First-principles data

PET-OMat-S (machine-learned potential) predicts that Ni2Mo2W [#12] (+2% strain applied along the [100] axis) has an elastic strain energy of 4.665 meV atom⁻¹ and a tension-positive uniaxial stress of 5.216 GPa. MACE-MPA-0 (machine-learned potential) predicts that HfZr2CN2 [#139] has a compression modulus of 266 GPa. PBE0 predicts that AlIn5P2As4 [#6] (under biaxial strain of -1.6% in the (001) plane) has a computed E_g of 1.55 eV. r2SCAN meta-GGA predicts that low kalsilite (AlKSiO4) has an atomic volume of 14.4 Å³/atom. When it is measured, the volume is 14.32 Å³/atom (diffraction). GGA-PBE gives CuW [#166] (-2.25% equibiaxial strain in (0001), other strain components zero) a density of states within about 0.2 eV of the Fermi energy of 0.563 states/eV per atom and a ⟨v_F⟩ of 6.313 10⁵ m/s. LAK gives ordered In0.75Al0.25N [#6] (under biaxial strain of +3% in the (001) plane) a harmonic average of the effective mass of holes over crystal directions of 0.351 m0. rev-vdW-DF2 gives pyrite-type RuS2 [Pa-3] (at 9 GPa) a lowest optical-branch frequency at the BZ center (negative for an imaginary mode) of 183.7 cm^-1. PET-OMat-S (machine-learned potential) gives Au2ClBr [P3m1] a lowest optical-branch frequency at the BZ center (negative for an imaginary mode) of -79.63 cm^-1.